{"compound": "AgAu3Si4P4", "space_group": "P63mc", "method": "DFT-r2SCAN", "volumetric mass density [g/cm³]": 6.34, "signed distance to the hull of all other phases (positive above) [meV/atom]": 13, "E_coh [eV atom⁻¹]": 3.98}
{"compound": "Ca4CoHf5Ti5TaO28", "space_group": "P1, #1", "method": "DFT-r2SCAN", "ε_elec from r2SCAN": 4.96}
{"compound": "ZnFe2O3", "space_group": "F222, #22", "method": "r2SCAN+U", "formation energy [eV atom⁻¹]": -1.47}
{"compound": "SrTe3O8", "space_group": "P42/m", "system": "(211) surface", "method": "r2SCAN+rVV10", "surface energy [J/m^2]": 0.91}
{"compound": "Tl2Hg4AlCl9", "space_group": "P1, #1", "method": "HSEsol", "εs": 12.6}
{"compound": "Lu2Pt2BiSb", "space_group": "I-42d", "method": "DFT-HSE06", "calculated energy band gap [eV]": 0.00}
{"compound": "TlIn3Te5", "space_group": "R32, #155", "method": "r2SCAN+rVV10", "volumetric mass density [g/cm³]": 6.13, "signed distance to the hull of all other phases (positive above) [meV/atom]": 1, "E_coh [eV atom⁻¹]": 2.98}
{"compound": "K2CuHgSiAs3", "space_group": "Pm", "system": "(110) surface", "method": "r2SCAN+rVV10", "surface energy [J/m^2]": 0.43}
{"compound": "cubic Laves phase LuCo2", "space_group": "Fd-3m", "system": "no spin", "method": "DFT-r2SCAN", "K0 [GPa]": 163}
{"compound": "YMg3Hf12C4N12", "space_group": "Im-3m, #229", "method": "DFT-r2SCAN", "room-temperature resistivity [micro-ohm cm]": 17.8}
{"compound": "Sr3NdGe4O12", "space_group": "Ia-3, #206", "method": "r2SCAN+rVV10", "remark": "4f levels left out", "calculated smallest direct gap [eV]": 0.51}
{"compound": "SbAsTe3", "space_group": "Pnma, #62", "method": "r2SCAN+rVV10", "formation energy [eV atom⁻¹]": -0.02}
{"compound": "Cu2O3", "space_group": "R-3c, #167", "method": "Boltzmann equation in r2SCAN+U", "κC/(κP + κC) at T = 300 K (r2SCAN+U phonon BTE) [%]": 0.78, "average frequency-normalised phonon broadening at 300 K at the r2SCAN+U level [%]": 0.8}
{"compound": "LaYN2", "space_group": "R-3m, #166", "method": "DFT-HSE06", "net magnetic moment μ [Bohr magnetons per atom]": 0.00}
{"compound": "Ti3MoZn", "space_group": "I4mm", "method": "DFT-r2SCAN", "formation energy [eV atom⁻¹]": -0.14}
{"compound": "Y3Cu8MgO16", "space_group": "P1, #1", "method": "r2SCAN+U", "mean atomic volume [Å3/atom]": 10.6}
{"compound": "YRu3B2", "space_group": "P6/mmm, #191", "method": "r2SCAN, quasi-harmonic to first order", "r2SCAN-calculated average linear thermal expansivity at T = 300 K [10⁻⁶/K]": 8.6, "r2SCAN average linear TEC in the range 300–1000 K [10⁻⁶/K]": 9.7, "thermodynamic Gruneisen parameter γth at T = 300 K from the r2SCAN meta-GGA": 2.18, "constant-volume thermal pressure coefficient at 300 K from the r2SCAN functional [MPa/K]": 5.96}
{"compound": "NH4WO3", "space_group": "P-4m2, #115", "method": "DFT-r2SCAN", "mean atomic volume [Å3/atom]": 6.9}
{"compound": "2H-ZnSe", "method": "DFT-HSE06", "mean atomic volume [Å3/atom]": 23.2, "experiment": "volume 22.39 Å³/atom (diffraction)"}
{"compound": "SrZn2(AsO4)2", "space_group": "P2_1/c, #14", "method": "DFT-r2SCAN", "formation energy [eV atom⁻¹]": -1.88}
{"compound": "(010)-oriented ordered Hf0.5Ti0.5O2 surface", "space_group": "C2/c, #15", "method": "DFT-r2SCAN", "IP [eV]": 8.29}
{"compound": "SrPt4As6", "space_group": "C2/c, #15", "method": "DFT-HSE06", "net magnetic moment μ [Bohr magnetons per atom]": 0.00}
{"compound": "HgGe4Si3O12", "space_group": "P6_3, #173", "method": "DFT-HSE06", "mean atomic volume [Å3/atom]": 20.2}
{"compound": "Cu2ZrTe2Se", "space_group": "C2/m, #12", "method": "DFT-HSE06", "HSE06 Fermi surface complexity factor for electrons": 2, "me* (HSE06, lightest direction) [m_e]": 0.37, "maximum eigenvalue of the electron effective mass tensor at the HSE06 level [m_e]": 3.42, "HSE06 minimum direct CB1–CB2 splitting near the CBM [eV]": 0.47, "assured electron Fermi-surface complexity factor Nv*K* at the HSE06 level": 2, "assured electron density-of-states effective mass (HSE06) [m_e]": 1.21}
{"compound": "Ca2Lu3N4", "space_group": "R-3m, #166", "method": "DFT-PBEsol", "K0 [GPa]": 85}
{"compound": "Ir3B", "space_group": "R-3c, #167", "method": "DFT-r2SCAN", "volumetric mass density [g/cm³]": 18.93, "signed distance to the hull of all other phases (positive above) [meV/atom]": 272, "E_coh [eV atom⁻¹]": 6.77, "density of states at the Fermi level [per eV per atom]": 0.86}
{"compound": "Mo3Sb4AsTe2", "space_group": "I4/mmm", "method": "r2SCAN+rVV10", "formation energy [eV atom⁻¹]": -0.16}
{"compound": "BPH4", "space_group": "Pmn2_1, #31", "method": "the Bethe-Salpeter equation (on r2SCAN's bands)", "lowest singlet exciton binding energy from the Bethe–Salpeter equation [eV]": 1.146, "first bright exciton energy above S1 [meV]": 16, "offset above S1 of the lowest singlet exciton that is not optically dark [meV]": 16, "total oscillator strength density of the lowest-lying bright exciton [per nm³]": 11.78, "first bright exciton's oscillator strength in its most strongly absorbed polarisation [per nm³]": 35.3, "exciton singlet–triplet splitting [meV]": 290.0}
{"compound": "LiInSi", "space_group": "F-43m, #216", "system": "gap: G0W0, wavelength: 365, period: 100, width: 30, height: 150", "method": "Meep, on r2SCAN with the gap of G0W0 from r2SCAN", "wire grid polariser extinction ratio (ER) at 365 nm [dB]": 51.0, "wire grid polariser transmission at 365 nm [%]": 55}
{"compound": "LaSb9As", "space_group": "P4/nmm, #129", "method": "DFT-PBEsol", "net magnetic moment μ [Bohr magnetons per atom]": 0.00}
{"compound": "(0001)-oriented Mn2Co4AlSn surface", "space_group": "R-3m, #166", "method": "DFT-r2SCAN", "surface energy [J/m^2]": 2.06}
{"compound": "Ba2FeSbO6", "space_group": "Fm-3m, #225", "method": "r2SCAN+U", "K0 [GPa]": 157}